1. monoclinic Zn4S2SeTe (Pm, no. 6), -0.8% [100] uniaxial strain: r2SCAN calculated band gap 1.5 eV
2. monoclinic GaAl3N4 (Cm, no. 8), biaxially strained by -1.5% in the (001) plane, cell otherwise fixed: HSE06 calculated band gap 5.2 eV [observed: GaAl3N4 (alloy, P63mc): band gap = 5.2 eV (film, doped, 295 K, photoluminescence)]
3. cubic Nb2VMo (F-43m, no. 216): HSE06 calculated band gap 0.0 eV
4. CaCl2-type PtO2: mBJ calculated band gap 1.2 eV [observed: PtO2 (P-3m1): band gap = 1.8 eV (nanostructure, quoted from Jin et al.)]